Simulation summary

rigid-ion Morse (force field) gives ordered Mg0.25Zn0.75O (I-42m) (under biaxial strain of -0.75% in the (100) plane) an average volume per atom of 12 Å^3/atom.
rSCAN gives Ni3In (Pm-3m) an electronic density of states near the Fermi level (within about 0.2 eV) of 0.727 states/eV per atom, an average Fermi velocity of 2.968 10⁵ m/s, a spin polarisation of the electronic states near the Fermi level of -65.39 % and a largest local magnetic moment (spin contribution) of 0.327 Bohr magnetons.
DFT-PBE gives Zr3TaAl2C2 (P3m1) (ε_[0001] = +0.75%, uniaxial) an electronic density of states near the Fermi level (within about 0.2 eV) of 0.360 states/eV per atom, a strain energy of 0.510 meV atom⁻¹ and a uniaxial stress (tension positive) of 1.419 GPa.
DFT-PBEsol gives Al3Co (Imm2) a ρ of 4.272 g/cc, a mean distance to the closest neighbouring atom of 2.450 angstrom, a lattice parameter along the a axis of 2.848 angstrom, a unit-cell parameter b of 8.264 angstrom, a lattice parameter c of 4.620 angstrom and a ⟨d_NN⟩ (Al site, 12-fold coordination) of 2.711 angstrom.
DFT-PBEsol predicts that GeSiO4 (P-421m) (-2.4% biaxial strain in the (100) plane) has a directionally averaged hole effective mass (harmonic mean) of 1.478 m₀ and a mean in-plane stress σ_∥ (positive = tensile) of -11.47 GPa.
DFT-PBEsol gives perovskite RbMnF3 (Pm-3m) (+2% biaxial strain in the (001) plane, other dimensions held) a magnetization M of 0.0 μ_B/atom.
DFT-PBE gives Pt3Pb2TeS (R3m) (+1.5% biaxial strain in the (0001) plane, other dimensions held) a strain energy of 2.508 meV atom⁻¹ and a mean in-plane stress σ_∥ (positive = tensile) of 1.186 GPa.
LDA+U gives HFeS2 (P-1) (at a pressure of 6 GPa) an electronic density of states near the Fermi level (within about 0.4 eV) of 0.274 states/eV per atom.
DFT (r2SCAN) predicts that cubic CaHfO3 (at a pressure of 1.5 GPa) (remark: doubtful) has a directionally averaged hole effective mass (harmonic mean) of 1.254 m₀.
DFT (r2SCAN) predicts that WSiC2 (P3m1) (P3m1 ordering, 38% unlike pairs) has a ρ of 8.457 g/cc, a mean distance to the closest neighbouring atom of 1.928 angstrom, a lattice parameter along the a axis of 3.098 angstrom and a lattice parameter c of 22.30 angstrom.
DFT-PBE gives La2YLuO6 (Pm) (ε_[010] = -1.2%, uniaxial) a strain energy of 0.187 meV atom⁻¹ and a uniaxial stress (tension positive) of -0.249 GPa.
DFT (r2SCAN) gives CaCuAlSb2 (P3m1) an electronic density of states near the Fermi level (within about 0.2 eV) of 0.065 states/eV per atom.
DFT-PBE predicts that NaO (P-62m) (-0.8% biaxial strain in the (11-20) plane) has a lattice parameter along the a axis of 6.248 angstrom, a lattice parameter c of 4.472 angstrom, a ρ of 2.553 g/cc, a mean distance to the closest neighbouring atom of 1.960 angstrom, a shortest Na–neighbor distance in the first coordination shell of 2.329 angstrom and a longest Na bond length in the first coordination shell of 2.485 angstrom. In experiments on unstrained NaO (P-62m), a = 6.22, c = 4.47 Å. In experiments on unstrained NaO (hexagonal, P-62m), the density is 2.6 g/cm³.
DFT (LDA) predicts that Ti8C5 (R-3m) (under biaxial strain of -3.6% in the (0001) plane) has an average volume per atom of 11 Å^3/atom.
DFT-PBE gives BaPbSn2O6 (Fm-3m) an average volume per atom of 14 Å^3/atom.
PET-OMat-S (machine-learned potential) gives Hf2Ti2C3N (R-3m) a minimum optical phonon frequency ω_min at the Γ point (imaginary modes negative) of 87.04 1/cm.
rev-vdW-DF2 predicts that W4S3Se5 (P3m1) (+0.75% uniaxial strain along [0001]) (remark: doubtful) has a m_e* of 0.44 m₀.
DFT (r2SCAN) gives WN (P63mc) (+3% biaxial strain in the (0001) plane) an average volume per atom of 12 Å^3/atom. Measurements on unstrained WN (P-6m2) find a volume of 10.23 Å³/atom (diffraction).
MACE-MPA-0 (machine-learned potential) predicts that Ga5AlAs5P (P3m1) has a C44 of 28.64 GPa, a Poisson's ratio (Voigt–Reuss–Hill average) of 0.295, an estimated Vickers hardness (empirical correlation) of 5.235 GPa, a polycrystalline P-wave velocity of 5.059 km/s, a transverse elastic wave velocity in the polycrystal of 2.728 km/s and a Θ_D (elastic) of 317.9 K.
DFT-PBEsol predicts that ilmenite-type ZnTiO3 (remark: without LO-TO splitting) has an ω_max(Γ) of 687 1/cm.
PBE+D3 predicts that LuAl3O6 (R3) (+1.5% biaxial strain in the (11-20) plane) has a computed band gap of 4.7 eV.
DFT-PBE gives ordered Sn0.5Si0.5Pb2 (P3m1) (at a pressure of 3 GPa) an electronic density of states near the Fermi level (within about 0.4 eV) of 0.273 states/eV per atom.
revPBE gives Ga2BiBr (P-6m2) (remark: doubtful: it includes the strain energy of another functional's geometry) a formation energy of -0.1 eV atom⁻¹.
DFT-PBEsol gives VPtSe4 (P-3m1) an electronic density of states near the Fermi level (within about 0.2 eV) of 0.443 states/eV per atom, a spin polarisation of the electronic states near the Fermi level of 75.27 % and a largest local magnetic moment (spin contribution) of 1.345 Bohr magnetons.